Calculated properties

In2GeSiO7 in Cm | SevenNet-0+D3(BJ) (machine-learned potential) | volume per atom: 12.7 Å^3/atom
TiYO3 in Pm-3m | r²SCAN | volume per atom: 11.5 Å^3/atom [measured: TiYO3 (Pnma): volume = 11.55 Å³/atom (293 K, diffraction)]
SnPbSSe in Amm2, at 2 GPa | PBEsol | volume per atom: 24.4 Å^3/atom
Ni3Co3Fe2 in Pmmm, -2.4% uniaxial strain along [100] | PBE | volume per atom: 11.0 Å^3/atom
Ca3Ba in Fm-3m | PBE+SOC | volume per atom: 46.3 Å^3/atom
Mo4SSe4Te3 in P3m1, +2% biaxial strain in the (0001) plane | PET-OMat-S+D3(BJ) (machine-learned potential) | volume per atom: 21.6 Å^3/atom
niobium(IV) oxide in Fm-3m, at 6 GPa | SevenNet-0 (machine-learned potential) | volume per atom: 10.3 Å^3/atom [measured: NbO2 (I41/a) at ambient pressure: volume = 11.71 Å³/atom (diffraction)]
hexagonal zinc monoselenide | LDA | volume per atom: 21.7 Å^3/atom [measured: volume = 22.39 Å³/atom (diffraction)]
HfGeO4 in P321, at 0.5 GPa | MACE-MPA-0 (machine-learned potential) | volume per atom: 22.2 Å^3/atom [measured: HfGeO4 (I41/a) at ambient pressure: volume = 10.34 Å³/atom (diffraction)]
Pt3Ti3GeSi2 in P-62m, +2% biaxial strain in the (0001) plane | PET-OMat-S (machine-learned potential) | volume per atom: 15.6 Å^3/atom
VTa3O10 in Pm | SevenNet-l3i5 (machine-learned potential) | volume per atom: 17.3 Å^3/atom
VTiHf2Si4 in Pmm2 | r²SCAN | volume per atom: 15.8 Å^3/atom
paraelectric lithium metaniobate | MACE-MPA-0+D3(BJ) (machine-learned potential) | volume per atom: 10.9 Å^3/atom [measured: volume = 10.29 Å³/atom (diffraction)]
W2NbTa in P2/m | PBEsol | volume per atom: 16.5 Å^3/atom
In6P5As in Cm | optB88-vdW | volume per atom: 27.4 Å^3/atom
cubic ruthenium ditelluride | SevenNet-l3i5 (machine-learned potential) | volume per atom: 22.5 Å^3/atom [measured: volume = 21.75 Å³/atom (diffraction)]
manganese thiochromite in C2/m | PBEsol | volume per atom: 15.8 Å^3/atom [measured: MnCr2S4 (Fd-3m): volume = 18.45 Å³/atom (diffraction)]
RhSr2O2S2 in Imm2, +2% biaxial strain in the (001) plane | MACE-MPA-0 (machine-learned potential) (remark: doubtful: it relaxed to a cell whose proportions differ from the given one's by over 8%) | volume per atom: 19.8 Å^3/atom
Ni3TlTe3 in P63/m | PBEsol | volume per atom: 21.1 Å^3/atom
Mo3W2Ta2 in C2/m, -2.4% biaxial strain in the (001) plane | r²SCAN | volume per atom: 16.0 Å^3/atom
NbHf5C6 in C2/m, +1.2% biaxial strain in the (001) plane | PET-OMAD-S (machine-learned potential) | volume per atom: 12.2 Å^3/atom
RuCuBaYO5 in P4mm | PET-OMat-S (machine-learned potential) | volume per atom: 13.3 Å^3/atom
Sb2FeGaO6 in R3, -3% biaxial strain in the (0001) plane | SevenNet-0 (machine-learned potential) | volume per atom: 12.3 Å^3/atom
W6Ta in C2/m | PBEsol | volume per atom: 15.9 Å^3/atom
CaKCO3F in P-6m2 | PBE | volume per atom: 14.9 Å^3/atom [measured: volume = 14.34 Å³/atom (295 K, diffraction)]
W2NbTa2C5 in R-3m, at 5 GPa | PBE | volume per atom: 10.8 Å^3/atom
In3Sc4N7 in R-3m, +2% biaxial strain in the (0001) plane | PBE | volume per atom: 12.5 Å^3/atom
BiAlSr2O6 in P4/mmm | r²SCAN | volume per atom: 12.9 Å^3/atom
Zn3CdS2Se2 in R3m | PBEsol | volume per atom: 22.1 Å^3/atom
Al4GaAs5 in I-4 | PBE | volume per atom: 23.6 Å^3/atom
SiGe in C2/m, +1.5% biaxial strain in the (100) plane | PBE | volume per atom: 22.6 Å^3/atom
Ti2N2O in Cmc21 | MACE-MPA-0 (machine-learned potential) | volume per atom: 16.9 Å^3/atom